formula & symmetry & case & functional & remark & result & measured \\
\hline
8H-SiC & - & biaxially strained by -1.5% in the (10-10) plane & PBEsol & - & mean atomic volume 10.1 Å^3/atom & unstrained SiC (8-layer polytype, P63mc): volume = 10.34 Å³/atom (diffraction) \\
AlIn3PAs3 & Amm2 & - & SevenNet-l3i5 (machine-learned potential) & - & E_f -0.30 eV atom⁻¹ & - \\
Al2InN3 & P3m1, no. 156 & - & GW (G0W0@PBE) & - & computed smallest direct gap 2.084 eV & - \\
Ni6CoMn & P4/mmm, no. 123 & - & PBEsol & - & lattice parameter a 3.486 Å; lattice parameter c 7.003 Å; crystallographic density Dx 9.095 g/cm3; average nearest-neighbor distance ⟨dNN⟩ 2.448 Å; min. Co–1NN distance 2.443 Å; longest Co–X distance (X = first-shell neighbor) 2.465 Å & - \\
ZnCuY & Imm2, no. 44 & - & PBE & - & mean atomic volume 19.1 Å^3/atom & - \\
LiCH3O3 & Pna21 & at 1 GPa & r2SCAN+D3(BJ) & doubtful & unit-cell edge length b 6.050 Å & LiCH3O3 (Pna21): a = 9.989, b = 6.504, c = 4.856 Å (X-ray diffraction, on the paper's own axes) \\
InB2N3 & Cmcm, no. 63 & - & TPSS & - & hole effective mass (harmonic mean over directions) 0.561 m₀ & - \\
Pt3TiSi3Ge & Pm, no. 6 & uniaxially strained by -1% along [010] & MACE-MPA-0 (machine-learned potential) & - & strain energy Es 0.337 meV per atom; stress along the uniaxial loading direction (positive for tension) -0.679 GPa & - \\
ScMgRbN2 & P-4m2, no. 115 & - & r²SCAN & - & mean atomic volume 20.1 Å^3/atom & - \\
GaNi2La2As & Imm2, no. 44 & biaxially strained by +0.5% in the (001) plane & PBEsol & - & computed band-gap energy 0.00 eV & - \\
AlTiY2O6 & P4/mmm, no. 123 & - & SevenNet-l3i5 (machine-learned potential) & - & min. optical phonon freq. at Γ (imag. as negative) -130.0 cm⁻¹ & - \\
TiBaO3 & Amm2, no. 38 & biaxially strained by -1.2% in the (100) plane & SevenNet-l3i5 (machine-learned potential) & - & min. optical phonon freq. at Γ (imag. as negative) -137.4 cm⁻¹ & - \\
hcp Mg & P63/mmc & +0.75% uniaxial strain along [11-20] & PBE+D2 & - & computed band-gap energy 0.00 eV & unstrained Mg (hex, P63/mmc): band gap = 0 eV (a metal, no gap) \\
V2CaNa2O7 & I4/mmm, no. 139 & - & r²SCAN & - & magnetization M 0.00 μ_B/atom & - \\
AlRu3HfN3 & P-6m2, no. 187 & - & r²SCAN & doubtful & E_f -0.32 eV atom⁻¹ & - \\
CSi9 & I-4, no. 82 & - & PBE & - & crystallographic density Dx 2.457 g/cm3; average nearest-neighbor distance ⟨dNN⟩ 2.144 Å; lattice parameter a 8.258 Å; lattice parameter c 5.250 Å; mean C-site bond distance (CN = 4) 1.948 Å & - \\
Pb3Ca & Pm-3m, no. 221 & - & SevenNet-0 (machine-learned potential) & - & E_f -0.33 eV atom⁻¹ & - \\
LiAu2 & P6/mmm & - & PBEsol & - & E_f -0.30 eV atom⁻¹ & - \\
GeSb2Se2Te2 & - & sheet & HSEsol & doubtful & IP 4.64 eV & - \\
Ti3Nb5N8 & P2/m, no. 10 & uniaxially strained by -1% along [010] & PBEsol & - & mean atomic volume 10.0 Å^3/atom & - \\
NiCo2RuSi8 & P2/m, no. 10 & biaxially strained by -1% in the (001) plane & PET-OMat-S (machine-learned potential) & - & strain energy Es 1.337 meV per atom; average in-plane stress (tensile positive) -1.381 GPa & - \\
C40 CrSi2 & P6222 & +3% uniaxial strain along [0001], other dimensions held & GW (G0W0@PBE) & - & computed band-gap energy 0.52 eV & unstrained CrSi2 (C40 hexagonal, P6222): band gap = 0.35 eV (indirect) \\
InY2N3 & I4/mmm, no. 139 & - & LDA & - & hole effective mass (harmonic mean over directions) 0.373 m₀ & - \\
AlCoO3 & Pm-3m & - & PBEsol & - & crystallographic density Dx 4.727 g/cm3; average nearest-neighbor distance ⟨dNN⟩ 1.954 Å; lattice parameter a 3.610 Å; mean Al-site bond distance (CN = 12) 2.553 Å & - \\
AuPd & R-3m, no. 166 & - & LDA & - & computed band-gap energy 0.00 eV & - \\
ZnCd2MgS4 & P3m1, no. 156 & - & HSE06@PBE & - & computed smallest direct gap 2.685 eV & - \\
Hf2SnSiO8 & I-4m2 & +3% biaxial strain in the (001) plane & PBE & - & out-of-plane strain ε⊥ for the (001) orientation -1.766 % & - \\
AlCuPt2 & I-4m2, no. 119 & - & PBE & - & mean density of states in a window of roughly ±0.2 eV centred on EF 0.380 states/eV per atom; mean carrier speed at the Fermi energy 6.675 10⁵ m/s & - \\
VNbLu2O8 & I-4, no. 82 & - & HSE03 & - & computed band-gap energy 4.06 eV & - \\
Ti2HfO6 & C2, no. 5 & - & r²SCAN & doubtful: it includes the strain energy of another functional's geometry & E_f -3.32 eV atom⁻¹ & - \\
Rh2FeCr & I4/mmm, no. 139 & - & SevenNet-0 (machine-learned potential) & - & mean atomic volume 13.2 Å^3/atom & - \\
hcp Re & - & - & LDA+SOC & - & mean density of states in a window of roughly ±0.2 eV centred on EF 0.783 states/eV per atom; mean carrier speed at the Fermi energy 5.135 10⁵ m/s & - \\